We ran PBE on B2S2Te (I41md) (at 4.5 GPa) and found that its lattice constant a is 6.130 Å, its lattice constant c is 8.560 Å, its density is 4.405 g/cm³, its mean distance to the nearest neighbour is 1.981 Å, its shortest distance from Te to its first shell of neighbours is 2.239 Å and its longest distance from Te to its first shell of neighbours is 2.239 Å.

When α-WB (-0.8% (001) biaxial strain) is calculated with r2SCAN, the strain normal to the (001) plane is 0.693 %.

When K2TaBiO6 (Amm2) is calculated with revTPSS (remark: doubtful: it includes the strain energy of another functional's geometry), the formation energy is -1.83 eV/atom.

We ran LDA on SiO2 (P6322) (+2.4% (10-10) biaxial strain) and found that its volume is 15.3 Å³/atom. Experiment gives unstrained SiO2 (P3221) a volume of 12.55 Å³/atom (diffraction).

When phenacite-type Ge3N4 (P63 before optimization) is calculated with PBEsol (remark: doubtful: it includes the strain energy of another functional's geometry), the formation energy is -0.20 eV/atom. As measured, Ge3N4 (phase not stated) has a formation enthalpy of -61.9 kJ/mol (298 K).

We ran revPBE on Hf3SiO8 (Cmmm) (remark: doubtful: it includes the strain energy of another functional's geometry) and found that its formation energy is -3.14 eV/atom.

We ran PBE0@PBE on ordered In0.25Ga0.75Se (P3m1) ([11-20] axis strained uniaxially by +0.75%) and found that its theoretical smallest direct gap is 1.845 eV.

We ran PBEsol on rhombohedral BiAlO3 and found that its mean electron effective mass is 0.41 m_e.

When ordered Mg0.5Zn0.5 (Pm-3m) (under 7.5 GPa) is calculated with LDA, the density of states within about 0.2 eV of the Fermi level is 0.296 states/eV per atom and the mean Fermi velocity is 12.80 10⁵ m/s.

We ran PBEsol on ordered Mg0.6Cd0.4O (I4/mmm) and found that its theoretical band gap is 0.81 eV.

We ran SevenNet-0 (machine-learned potential) on ordered Zr0.5Hf0.5O2 (P-4m2) and found that its formation energy is -3.43 eV/atom.

We ran r2SCAN on CsGa7 (R-3m) ([0001] axis strained uniaxially by +2%) and found that its density of states within about 0.4 eV of the Fermi level is 0.195 states/eV per atom, its energy relative to the unstrained cell is 1.975 meV/atom and its uniaxial stress, positive in tension is 1.594 GPa.

When BaI2 (P-62m) is calculated with r2SCAN+D3(BJ), the theoretical band gap is 3.43 eV.

When GeSi3 (C2) (-1.5% biaxial strain in the (001) plane) is calculated with Tersoff (force field), the lowest optical phonon at the zone centre (negative if imaginary) is 152.6 cm⁻¹.

When GePb3 (P-4m2) is calculated with PBE, the density of states within about 0.2 eV of the Fermi level is 0.323 states/eV per atom.

We ran PBE on Sc2InGaO6 (R3) (R3 order with 75% unlike pairs) and found that its volume is 11.8 Å³/atom.

We ran PBE on Y3Mn3Ga (Cmcm) and found that its net magnetic moment is 0.00 μB/atom.

We ran r2SCAN on Nb5N6 (P63/mcm) (+3% biaxial strain in the (0001) plane) and found that its density of states within about 0.4 eV of the Fermi level is 0.325 states/eV per atom, its energy relative to the unstrained cell is 34.43 meV/atom and its mean in-plane stress, positive in tension is 15.94 GPa.

We ran HSE06@PBE on a 2D sheet of As4P3I3 and found that its theoretical band gap is 0.60 eV.

We ran PBEsol+D3(BJ) on tetragonal perovskite KNbO3 and found that its volume is 12.5 Å³/atom. As measured, it has a volume of 12.98 Å³/atom (diffraction).

We ran PBE on GaAl6N7 (R3m) (+1% (0001) biaxial strain) and found that its theoretical smallest direct gap is 3.179 eV.

We ran r2SCAN on bcc In and found that its volume is 26.4 Å³/atom. When In (I4/mmm) is measured, the volume is 26.02 Å³/atom (diffraction).

When LaPd2Si3 (P6/mmm) (lattice parameters set to LaPd2Ga3 values) is calculated with PET-OMat-S (machine-learned potential), the lowest optical phonon at the zone centre (negative if imaginary) is 30.37 cm⁻¹.

We ran PBE on tetragonal PbTiO3 and found that its volume is 14.0 Å³/atom. In experiments on it, the volume is 12.68 Å³/atom (298 K, diffraction).